DFT-PBEsol run on AlV₃ (110) (P4/mmm, no. 123), film thickness 4.3 Å finished: WF = 4.76 eV
DFT-r2SCAN run on GaMgNiRu (Pmmm, no. 47), neutral antisite Ru on the Mg sublattice (Ru_Mg), 32-atom supercell finished: average outward displacement of the defect's nearest neighbors = -0.023 Å, largest displacement magnitude among host-lattice atoms = 0.073 Å
DFT-r2SCAN run on Ag₂GeIn₂O₆ (C2/m, no. 12), neutral vacant In site (Va_In), 33-atom supercell (remark: doubtful: the moment doesn't fit the electron count, so bands are partly filled on this k-mesh) finished: net spin magnetic moment per cell = 1.238 μ_B, highest spin magnetic moment among all atomic sites = 0.229 μ_B
DFT-PBEsol run on InPd₄Y₅ (101) (P4/mmm, no. 123), film thickness 6.9 Å finished: mean nearest-neighbour (NN) spacing = 2.833 Å, slab thickness between the outermost nuclei = 6.108 Å, min. internuclear distance = 2.739 Å
DFT-HSE06 run on Te₂V (P3̄m1, no. 164), Zr replacing vanadium (Zr_V), substitution level 1/9 (remark: doubtful: it includes the strain energy of another functional's geometry) finished: substitution energy = -1.24 eV
PBEsol+DMFT run on InLaRu (101̄0) (P6̄2m, no. 189), film thickness 12.9 Å finished: largest paramagnetic-state d-shell local moment at long times = 0.106 μ_B, highest instantaneous on-site magnetic moment of the d electrons = 1.506 μ_B, QP mass enhancement = 1.101
DFT-PBEsol run on GePb₄Se₅ (I4, no. 79) finished: electron band mass = 0.39 m_e
DFT-HSE06 run on BaRhO6I (P312), (11-20) surface, 7.9 Å film finished: valence band maximum below the vacuum level = 6.40 eV
r2SCAN+D3(BJ) run on HfS₈TaV₂ (P2/m, no. 10), freestanding sheet, 2 ML finished: mean nearest-neighbour (NN) spacing = 2.416 Å, vertical height h between the lowest and highest atoms = 8.745 Å, average interlayer distance d = 5.780 Å
DFT-r2SCAN run on SnGe5SeTe5 (P1), Cu substituting for Sn, 1 in 4 (remark: doubtful) finished: substitution energy = 0.54 eV
DFT-PBEsol run on BiMg₈ (001) (I4/mmm, no. 139), film thickness 8.9 Å finished: WF = 3.81 eV
DFT-HSE06 run on Mg2Hf2Pt3 (R3m), Cd substituting for Mg (13-fold site), 1 in 8 (remark: doubtful: it includes the strain energy of another functional's geometry) finished: substitution energy = 0.80 eV
DFT-PBEsol run on Fe₃Ga₄In₄Ru (Imm2, no. 44) (remark: doubtful: the cell and its end members may not have kept one structure) finished: ΔE_mix vs. Cmcm InRuGa and Cmcm InFeGa = 30.48 meV per atom
DFT-HSE06 run on AgCdInSe3 (Cm), (010) surface, 6.4 Å film finished: mean nearest-neighbour (NN) spacing = 2.567 Å, slab thickness between the outermost nuclei = 4.848 Å, min. internuclear distance = 2.501 Å
DFT-r2SCAN run on ordered Sn₀.₄Ge₀.₆ (C2/m, no. 12), P replacing Ge (P_Ge) (site 2 of 3), substitution level 1/18 finished: substitution energy = 0.57 eV
PBEsol+DMFT run on Sr2CoGe2O7 (P-421m), neutral O vacancy (next to 1 Co and 1 Ge), 48-atom cell finished: largest paramagnetic-state d-shell local moment at long times = 2.875 μ_B, highest instantaneous on-site magnetic moment of the d electrons = 2.897 μ_B
DFT-PBEsol run on ordered Cd₀.₆Zn₀.₄Se₀.₂Te₀.₈ (100) (I4̄m2, no. 119), film thickness 8.8 Å finished: γ_surf = 0.27 J/m²
OFR2 run on ordered HfTa₂.₇₅Nb₀.₂₅C₃ (R3m, no. 160) finished: average DOS within approximately ±0.4 eV of the Fermi level = 0.409 states/eV per atom
r2SCAN+rVV10 run on cubic GaS₈V₄ (001), film thickness 4.8 Å (remark: doubtful) finished: E_vac − E_CBM = 5.08 eV
DFT-PBEsol run on CeMg₂Si₂ (P4/mmm, no. 123), Sr replacing Ce (Sr_Ce), 16.7% Sr doping finished: highest spin magnetic moment among all atomic sites = 0.634 μ_B
DFT-r2SCAN run on As₂BaMnO₈ (C2/m, no. 12) (remark: not the ground state) finished: magnetic moment = 0.25 μB per atom
PET-OMAD-S (machine-learned potential) run on Ag₃Au₂La₄ (P3̄m1, no. 164) finished: elastic modulus C44 = 12.79 GPa, ν_H = 0.392, polycrystalline longitudinal elastic wave velocity v_l = 2.995 km/s, transverse elastic wave velocity in the polycrystal = 1.262 km/s, Debye temperature (elastic) = 145.6 K
DFT-r2SCAN run on GaScY (100) (P4/nmm, no. 129), film thickness 10.6 Å finished: average DOS within approximately ±0.2 eV of the Fermi level = 1.443 states/eV per atom
HISS run on enargite-type Cu₃PSe₄, vanadium replacing Cu (site 1 of 2), substitution level 1/12 finished: computed widest gap in the density of states around E_F = 1.328 eV, computed HOMO-LUMO gap = 1.328 eV; vs measured: undoped Cu3PSe4 (Pmn21): band gap = 1.35 eV (optical band gap)
DFT-r2SCAN run on Zr2TiSi2 (P4/mbm), V substituting for Ti, 1 in 6 finished: substitution energy = 0.50 eV
DFT-r2SCAN run on La2CuSi2 (C2/m), (010) surface, 8.4 Å film finished: mean nearest-neighbour (NN) spacing = 2.620 Å, slab thickness between the outermost nuclei = 6.783 Å, min. internuclear distance = 2.307 Å
DFT (LDA) run on CaCuGaLa (110) (F4̄3m, no. 216), film thickness 5.1 Å (remark: doubtful: it includes the strain energy of another functional's geometry) finished: γ_surf = 0.83 J/m²
DFT-r2SCAN run on Fe₂Na₂OSe₂ (I4/mmm, no. 139) finished: lowest zone-center optical phonon frequency (negative if imaginary) = 77.08 cm^-1
DFT-PBEsol run on FGeSr (R3̄m, no. 166) finished: electron band mass = 0.08 m_e
WC run on Cl₃IPdRb₂ (Amm2, no. 38) (remark: doubtful) finished: hole conductivity effective mass (directional harmonic mean) = 2.188 m_e
DFT-r2SCAN run on Al₅Ni (112̄0) (P3̄m1, no. 164), film thickness 5.6 Å finished: mean nearest-neighbour (NN) spacing = 2.562 Å, slab thickness between the outermost nuclei = 4.217 Å, min. internuclear distance = 2.313 Å
DFT-r2SCAN run on Ba2AgB2O6 (C2/m), C substituting for B, 1 in 6 (remark: doubtful: the average over energy may be far from the value at the Fermi level itself, and can even change the other way) finished: average DOS within approximately ±0.4 eV of the Fermi level = 0.118 states/eV per atom